DFT results

According to PBE+D3(BJ), Pt₄SSe₄Te₃ (space group Pm, no. 6) has a V/N of 21.1 A^3/atom.
At the DFT-r2SCAN level, rutile GeO2 (space group P42/mnm) (+2.4% biaxial strain in the (001) plane) shows a V/N of 9.6 A^3/atom. As measured, unstrained GeO2 (P42/mnm) has a volume of 9.20 Å³/atom (diffraction).
At the DFT-PBE level, CoNi₃B₂ (space group Fmm2, no. 42) (+1.5% biaxial strain parallel to (001)) shows a V/N of 8.9 A^3/atom.
According to PET-MAD-S 1.6 (machine-learned potential), CsLiPb₂Cl₆ (space group P4/mmm, no. 123) has a V/N of 36.0 A^3/atom.
At the DFT-PBE level, TaNbAsP (space group Imm2, no. 44) shows a V/N of 16.8 A^3/atom.
According to PET-OMat-S (machine-learned potential), WMoO6 (space group P4/mmm) (at 5 GPa) has a V/N of 13.8 A^3/atom.
According to PET-OMAD-S (machine-learned potential), cubic Ag₂O (space group Pn-3m, no. 224) has a V/N of 17.4 A^3/atom. In experiments on it, the volume is 17.98 Å³/atom (diffraction).
According to DFT-PBEsol, Co₃Pt₂Pd (space group P4/mmm, no. 123) (+0.8% strain applied along the [110] axis) has a V/N of 12.9 A^3/atom.
According to RPBE+D3, InAuSb₂ (space group R3m, no. 160) has a V/N of 32.0 A^3/atom.
According to rev-vdW-DF2, TiMoS₂Te₂ (space group P-6m2, no. 187) has a V/N of 21.5 A^3/atom.
According to PET-OMat-S (machine-learned potential), CuPt-ordered In₂PAs (space group R3m, no. 160) (-1% biaxial strain parallel to (0001)) has a V/N of 27.6 A^3/atom.
According to DFT-PBEsol, RbI (space group P6₃/mmc, no. 194) (relaxed at 1 GPa from wurtzite) has a V/N of 55.1 A^3/atom. Experimentally, RbI (Fm-3m) at ambient pressure has a volume of 49.21 Å³/atom (diffraction).